DFT results

compound & space group & system & functional & remark & result & experiment \\
\hline
4H-strontium manganese trioxide & P6₃/mmc & +2.4% [11̄00] uniaxial strain, lateral dimensions fixed & GGA-PBEsol & not the ground state & theoretical bandgap energy 0.30 eV & SrMnO3 (4H hexagonal perovskite, P63/mmc): band gap 2.5 eV (film, UV-Vis transmission) \\
PbHf2SiO8 & P2 & on the lattice of SnHf2SiO8 & MS2 & - & electron effective mass 0.72 m_e & - \\
NiAs-type aluminum monophosphide & - & biaxially strained by +0.5% in the (0001) plane & r²SCAN & - & electronic density of states near the Fermi level (within about 0.2 eV) 0.110 states/eV per atom; elastic strain energy 0.595 meV atom⁻¹; average in-plane normal stress (+ tensile, − compressive) 1.165 GPa & - \\
zinc-blende Si₀.₅Ge₀.₅ & F4̄3m & - & GGA-PBE & - & relative energy vs. the P21 polymorph 6.54 meV atom⁻¹ & - \\
LiZnPS₄ (lithium zinc thiophosphate) & I4̄ & pressurized to 1 GPa & GGA-PBE & - & volume 21.3 Å³ per atom & LiZnPS4 (I-4) at ambient pressure: volume 20.96 Å³/atom (diffraction) \\
NaCuCl2 & R-3m & - & r²SCAN & doubtful & direction-averaged hole mass m_h (harmonic mean) 3.772 m_e & - \\
TiSi₃O₈ & P3 & - & GGA-PBEsol & - & volume 17.6 Å³ per atom & - \\
HfTiAs2Br2 & - & sheet, +4% biaxial strain in its plane & LAK & doubtful & IP 5.71 eV & - \\
Bi3TeSe2 & P-3m1 & +3% biaxial strain in the (0001) plane & PET-OMat-S+D3(BJ) (machine-learned potential) & - & elastic strain energy 7.605 meV atom⁻¹; average in-plane normal stress (+ tensile, − compressive) 1.438 GPa & - \\
lead tin iodide PbSnI₆ & R3 & ε_[112̄0] = -2.4%, uniaxial & r2SCAN+D3(BJ) & - & volume 41.9 Å³ per atom & - \\
ordered Hg₀.₂₅Mg₀.₇₅S & Cm & - & GGA-PBE & - & electron effective mass 0.21 m_e & - \\
yttrium aluminum nitride YAl₃N₄ & Pm & lattice fixed to that of InAl₃N₄ & GW (G₀W₀@PBE) & - & theoretical direct gap E_g,dir 4.575 eV & - \\
manganese gallium boride Mn₅Ga₃B & P6₃/mcm & - & GGA-PBE & - & theoretical E_g sampled on the k-grid (possibly larger than the full-zone gap, set to 0 when less than 0.1 eV) 0.00 eV & - \\
Cd2MnZnS4 & Cm & - & GGA-PBEsol & - & highest spin moment of any atom 4.378 Bohr magnetons & - \\
La2FeAlO6 & P4/mmm & - & MACE-MPA-0 (machine-learned potential) & without LO-TO splitting & highest Γ-point phonon frequency 592 cm⁻¹ & - \\
rock-salt PbSe & Fm-3m & - & PET-OMat-S (machine-learned potential) & - & compression modulus 43 GPa & bulk modulus 48.5 GPa \\
MgCd2 & C2/m & - & GGA-PBEsol & - & electronic density of states near the Fermi level (within about 0.2 eV) 0.280 states/eV per atom & - \\
scandium bismuth aluminum oxide ScBi₂AlO₆ & R3 & biaxially strained by +3% in the (0001) plane & AM05 & - & electron effective mass 0.53 m_e & - \\
ordered Ge₀.₇₅Si₀.₂₅O₂ & P2/m & ε_[001] = -0.8%, uniaxial & GGA-PBE & - & largest Ge–ligand distance in the first coordination shell 1.952 Å; average strain perpendicular to the loading direction 0.243 % & - \\
Fe₃Mn intermetallic & Pm3̄m & - & MACE-MPA-0 (machine-learned potential) & - & lowest zone-centre optic mode frequency (negative when imaginary) 131.2 cm⁻¹ & - \\
ordered W₀.₅Mo₀.₅O₃ & - & 2D form, biaxial in-plane strain ε = +3% & rVV10 & doubtful & IP 9.05 eV & - \\
Al₂S₃ (aluminium sulphide) & Cc & - & HSE06@PBE & - & theoretical bandgap energy 3.95 eV & Al2S3 (P61): band gap 4.1 eV \\
bismuth ruthenium aluminum oxide Bi₂RuAlO₆ & Fm3̄m & pressurized to 6 GPa & LDA & doubtful & highest spin moment of any atom 0.001 Bohr magnetons & - \\
Ni₂Sn intermetallic & P6₃/mmc & - & GGA-PBEsol & - & electronic density of states near the Fermi level (within about 0.2 eV) 0.606 states/eV per atom & - \\